{"formula": "BaHfP2", "sg": "C2/m, #12", "xc": "PET-OMat-S (machine-learned potential)", "G_VRH [GPa]": 44.83, "E_VRH [GPa]": 111.8, "Poisson's ratio (Hill)": 0.247, "longitudinal wave velocity of the polycrystalline aggregate [km/s]": 4.586, "transverse elastic wave velocity in the polycrystal [km/s]": 2.659, "Θ_D (elastic) [K]": 301.5}
{"formula": "SrCu2As2", "case": "(100) surface slab, roughly 11 angstroms thick, using the ordered phase's crystallographic axes", "xc": "HISS", "calculated energy band gap [eV]": 0.00}
{"formula": "MgZnSiO4", "sg": "Pmc21", "case": "neutral Si vacancy, 28-atom cell, from the pure elements", "xc": "DFT-LDA", "remark": "doubtful: it includes the strain energy of another functional's geometry", "formation energy E_f [eV]": 14.36}
{"formula": "HfFe4Al", "sg": "F-43m, #216", "case": "neutral hafnium-on-aluminum antisite defect, 24-atom supercell, referenced to the pure elements", "xc": "SevenNet-l3i5 (machine-learned potential)", "formation energy E_f [eV]": -0.33}
{"formula": "Nb6RhAu", "sg": "Pm-3, #200", "case": "platinum atom occupying a gold lattice site, 1/4 substitution", "xc": "r2SCAN meta-GGA", "cell length a [angstrom]": 5.177, "mean dopant-site bond length (CN = 12) [angstrom]": 2.886, "relative change in volume per atom [%]": -0.313}
{"formula": "MgZn2O3", "sg": "P-3m1, #164", "xc": "HSE06 hybrid DFT", "calculated minimum direct band gap [eV]": 3.735, "experimental value": "MgZn2O3 (alloy, P63mc): band gap 3.99 eV (film, optical transmission)"}
{"formula": "Li2SiF6", "sg": "P321, #150", "xc": "r²SCAN+D3(BJ)", "ΔE_f [eV atom⁻¹]": -3.41, "experimental value": "formation enthalpy -688.9 kcal/mol (298 K)"}
{"formula": "LuMoO4Cl", "sg": "P-1", "case": "(010) surface, 11.9 Å film", "xc": "mTASK", "electron affinity [eV]": 4.55}
{"formula": "ZrTiN", "sg": "Pmn2_1, #31", "xc": "DFT (PBEsol)", "electronic DOS in a window of about ±0.2 eV centered on the Fermi energy [states/eV per atom]": 0.507, "G_VRH [GPa]": 104.3, "E_VRH [GPa]": 265.9, "Poisson's ratio (Hill)": 0.275, "longitudinal wave velocity of the polycrystalline aggregate [km/s]": 7.425, "transverse elastic wave velocity in the polycrystal [km/s]": 4.136}
{"formula": "(010)-oriented RuNiCu surface", "sg": "Imm2, #44", "case": "7.2 Å slab", "xc": "MACE-MPA-0 (machine-learned potential)", "E_surf [J/m^2]": 2.02}
{"formula": "MgZn6O7", "sg": "Cm, #8", "case": "neutral zinc-site vacancy (site 4 of 6), supercell size: 28 atoms", "xc": "r2SCAN meta-GGA", "total magnetization of the cell [Bohr magnetons]": 2, "maximum atom-resolved spin moment [Bohr magnetons]": 0.389}
{"formula": "chalcopyrite CdSnAs2", "sg": "I-42d", "xc": "HSE06 hybrid DFT", "remark": "doubtful", "calculated widest gap in the density of states around E_F [eV]": 0.292, "calculated HOMO-LUMO gap [eV]": 0.292, "experimental value": "band gap 0.26 eV"}
{"formula": "Cu2ZnSiS4", "sg": "Pmn21", "case": "I substituting for S (site 2 of 3), 1 in 16", "xc": "HISS", "calculated widest gap in the density of states around E_F [eV]": 1.533, "calculated HOMO-LUMO gap [eV]": 1.306, "total magnetization of the cell [Bohr magnetons]": 1, "maximum atom-resolved spin moment [Bohr magnetons]": 0.265, "experimental value": "undoped Cu2ZnSiS4 (orthorhombic, wurtzite-derived, Pmn21): band gap 3.04 eV"}
{"formula": "VNi5In", "sg": "P4/mmm, #123", "case": "neutral nickel-site vacancy (12-fold site), 28-atom supercell, referenced to the pure elements", "xc": "DFT (PBEsol)", "formation energy E_f [eV]": 2.04}
{"formula": "In3Al2NP4", "sg": "Cm, #8", "case": "neutral hydrogen interstitial, 30-atom supercell, referenced to the pure elements", "xc": "DFT (PBEsol)", "formation energy E_f [eV]": 0.23}
{"formula": "Ga2Al4N3P3", "sg": "P3m1", "case": "neutral Ga vacancy (3-fold site), 48-atom cell", "xc": "PBEsol+D3(BJ)", "remark": "doubtful: the moment doesn't fit the electron count, so bands are partly filled on this k-mesh", "total magnetization of the cell [Bohr magnetons]": 1.83, "maximum atom-resolved spin moment [Bohr magnetons]": 0.400}
{"formula": "Hg2ZnTe3", "sg": "P3m1, #156", "case": "antimony atom occupying a mercury lattice site (site 1 of 2), 1/8 substitution", "xc": "r2SCAN meta-GGA", "remark": "doubtful", "substitutional energy [eV]": 1.70}
{"formula": "(110)-oriented Ir4Al surface", "sg": "I4/m, #87", "case": "8.5 Å slab", "xc": "optPBE-vdW", "E_surf [J/m^2]": 2.83}
{"formula": "chalcopyrite CdSiAs2", "sg": "I-42d, #122", "xc": "r2SCAN meta-GGA", "CBM effective mass [m₀]": 0.08}
{"formula": "LaPd2ZnHg", "sg": "F222, #22", "xc": "MACE-MPA-0 (machine-learned potential)", "bulk modulus K [GPa]": 74}
{"formula": "InAl2PAs2", "sg": "P3m1, #156", "case": "silicon atom occupying an aluminum lattice site (site 4 of 4), 1/16 substitution", "xc": "r2SCAN meta-GGA", "remark": "doubtful: the moment doesn't fit the electron count, so bands are partly filled on this k-mesh", "total magnetization of the cell [Bohr magnetons]": 0.556, "maximum atom-resolved spin moment [Bohr magnetons]": 0.103}
{"formula": "(11-20)-oriented CoPtNi5 surface", "sg": "R3m, #160", "case": "3.8 Å slab", "xc": "EAM (force field)", "E_surf [J/m^2]": 2.27}
{"formula": "(001)-oriented Ta3Zn2N surface", "sg": "P4_132, #213", "case": "3.5 Å slab", "xc": "HSE06 hybrid DFT", "remark": "doubtful: the k-mesh, or the interpolation on it, may be too coarse", "E_vac − E_F [eV]": 3.84}
{"formula": "La2GeMoO8", "sg": "I-4", "case": "neutral La vacancy (site 2 of 2), 24-atom cell", "xc": "DFT-LDA", "total magnetization of the cell [Bohr magnetons]": 3, "maximum atom-resolved spin moment [Bohr magnetons]": 0.375}
{"formula": "PdZn5", "sg": "Amm2", "case": "(110) surface, 7.0 Å film", "xc": "r2SCAN meta-GGA", "E_vac − E_F [eV]": 4.54}
{"formula": "TiHg", "case": "(101) surface slab, about 14 Å thick, with silver in place of the outermost mercury", "xc": "PBEsol+DMFT", "maximum dynamically screened moment of a d shell in the paramagnetic state [Bohr magnetons]": 0.835, "instantaneous d-shell moment (maximum over sites) [Bohr magnetons]": 1.880, "mass enhancement m*/m": 1.648}
{"formula": "BaZnP", "sg": "C2/m, #12", "xc": "r²SCAN+SOC", "mean atomic volume [Å³ per atom]": 27.7}
{"formula": "ordered CaZn2Ge0.5Si1.5", "sg": "C222, #21", "case": "gallium atom occupying a silicon lattice site (5-fold site), 1/9 substitution", "xc": "r2SCAN meta-GGA", "substitutional energy [eV]": -0.03}
{"formula": "Y4Pd2Ag", "sg": "R-3m, #166", "case": "cadmium atom occupying a palladium lattice site, 1/8 substitution", "xc": "HSE06 hybrid DFT", "substitutional energy [eV]": 1.38}
{"formula": "HfTiPtS6", "sg": "P3m1, #156", "case": "arsenic atom occupying a sulfur lattice site (site 6 of 6), 1/24 substitution", "xc": "HSE06+D3(BJ)", "calculated widest gap in the density of states around E_F [eV]": 0.427, "calculated HOMO-LUMO gap [eV]": 0.000}
{"formula": "Sr2PdCuAs2", "sg": "P-6m2, #187", "xc": "OFR2", "remark": "doubtful", "electronic DOS in a window of about ±0.4 eV centered on the Fermi energy [states/eV per atom]": 0.276}
{"formula": "FrCrSe2", "sg": "R3m", "case": "(11-20) surface, 7.7 Å film", "xc": "HSE06 hybrid DFT", "ionization potential (IP) [eV]": 2.99}